Calculations on a tetragonal Ta<sub>5</sub>Fe(110) slab (No. 123) (4.5 Å thin film) with HISS yield a calculated band gap of 0.00 eV.
Calculations on orthorhombic CsGaH<sub>4</sub> (No. 62) with HSE06 yield a calculated band gap of 6.10 eV.
With r²SCAN, we obtain for a tetragonal U<sub>2</sub>Pt<sub>2</sub>In(100) slab (No. 127) (11.5 Å thin film) (remark: not the ground state) a calculated band gap of 0.00 eV. In experiments on bulk U2Pt2In (U3Si2 type, P4/mbm), the band gap is 0 eV (a metal, no gap).
Calculations on a trigonal Ga<sub>2</sub>AlAs<sub>3</sub>(10-10) slab (No. 157) (12.0 Å thin film) with HSE06 yield a calculated band gap of 1.82 eV.
With r²SCAN+SOC, we obtain for a monoclinic Au<sub>5</sub>Zn<sub>2</sub>Al<sub>2</sub>(001) slab (No. 12) (20.7 Å thin film) a calculated band gap of 0.00 eV.
Calculations on an orthorhombic BaIrIn<sub>2</sub>(110) slab (No. 63) (8.2 Å thin film) with HSEsol+SOC yield a calculated band gap of 0.00 eV.
Calculations on tetragonal Ca<sub>4</sub>Mg (No. 114) with r²SCAN yield a calculated band gap of 0.00 eV.
With HSE06, we obtain for Ti2V4MoWSi4 (Cm) a calculated band gap of 0.00 eV.
With HSE06, we obtain for a rhombohedral AuCu<sub>2</sub>Sn<sub>3</sub>(11-20) slab (No. 148) (7.3 Å thin film) a calculated band gap of 0.00 eV.
Calculations on Sb3Se4 (C2/m) with rev-vdW-DF2 yield a calculated band gap of 0.00 eV.
With GW (G0W0 from r²SCAN), we obtain for a sheet of monoclinic BiSbS<sub>3</sub> (No. 12) (1 ML) a calculated band gap of 2.56 eV.
Calculations on a hexagonal Ti<sub>3</sub>Ni<sub>3</sub>Ge<sub>2</sub>Si(10-10) slab (No. 189) (10.7 Å thin film) with HSE06 yield a calculated band gap of 0.00 eV.
With HSE06, we obtain for monoclinic InGa<sub>4</sub>AlP<sub>4</sub>Sb<sub>2</sub> (No. 8) a calculated band gap of 0.59 eV.
Calculations on monoclinic Sr<sub>5</sub>CaO<sub>6</sub> (No. 12) with HSE06 yield a calculated band gap of 4.83 eV.
With HSEsol, we obtain for a hexagonal RbVBr<sub>3</sub>(10-10) slab (No. 194) (19.0 Å thin film) a calculated band gap of 3.09 eV.
Calculations on a rhombohedral In<sub>5</sub>AsSb<sub>4</sub>(11-20) slab (No. 166) (4.2 Å thin film) with PBEsol yield a calculated band gap of 0.00 eV.
Calculations on a rhombohedral SrCa<sub>8</sub>Bi<sub>6</sub>(10-11) slab (No. 148) (14.8 Å thin film) with HISS+SOC yield a calculated band gap of 0.79 eV.
Calculations on orthorhombic MoRu<sub>4</sub>Ni<sub>3</sub> (No. 25) with HSE06 yield a calculated band gap of 0.00 eV.
Calculations on a wurtsalt ZnZrN<sub>2</sub>(11-20) slab (9.8 Å thin film) with r²SCAN yield a calculated band gap of 2.53 eV.
With LDA (VWN), we obtain for Mg4CuGa (C2/c) a calculated band gap of 0.00 eV.
With N12, we obtain for orthorhombic Mg<sub>5</sub>VRh<sub>6</sub> (No. 65) a calculated band gap of 0.00 eV.
With HSE12s, we obtain for orthorhombic SrAuP (No. 36) a calculated band gap of 0.57 eV.
With HSE06, we obtain for a monoclinic Fe<sub>2</sub>Pd<sub>5</sub>(001) slab (No. 15) (10.5 Å thin film) a calculated band gap of 0.00 eV.
With HISS, we obtain for the (001) surface of KGaH2 (Cmcm) (18.0 Å film) (remark: doubtful: the gap is so narrow that the bands may be crossed or inverted) a calculated band gap of 0.06 eV.
Calculations on monoclinic ZnCdW<sub>2</sub>Se<sub>8</sub> (No. 3) with HSE06 yield a calculated band gap of 0.00 eV.
With HSE06, we obtain for tetragonal CaHfIr (No. 129) a calculated band gap of 0.00 eV.
Calculations on an orthorhombic RbAgH<sub>2</sub>Br<sub>4</sub>(010) slab (No. 23) (12.1 Å thin film) with r²SCAN+D3(BJ)-ATM yield a calculated band gap of 3.52 eV.
With PBEsol+U+SOC, we obtain for tetragonal plutonium oxychloride (PuOCl) (No. 129) a calculated band gap of 1.52 eV.
Calculations on the (110) surface of C54 TiSi2 (Fddd) (6.2 Å film) with rMS-RPBEl yield a calculated band gap of 0.00 eV. As measured, bulk TiSi2 (face-centred orthorhombic, Fddd) has a band gap of 0 eV (a metal, no gap).
With HSE06, we obtain for the (101) surface of Hf5SnSb2 (I4/mcm) (10.0 Å film) a calculated band gap of 0.00 eV.
With HISS, we obtain for cubic U<sub>3</sub>WN<sub>8</sub> (No. 221) a calculated band gap of 1.69 eV.
Calculations on a (001) slab of monoclinic lanthanum scandate (LaScO<sub>3</sub>) (No. 11) (6.4 Å thin film) with HISS+SOC yield a calculated band gap of 5.24 eV. In the lab, bulk LaScO3 (Pnma) shows a band gap of 6.0 eV (onset of optical conductivity).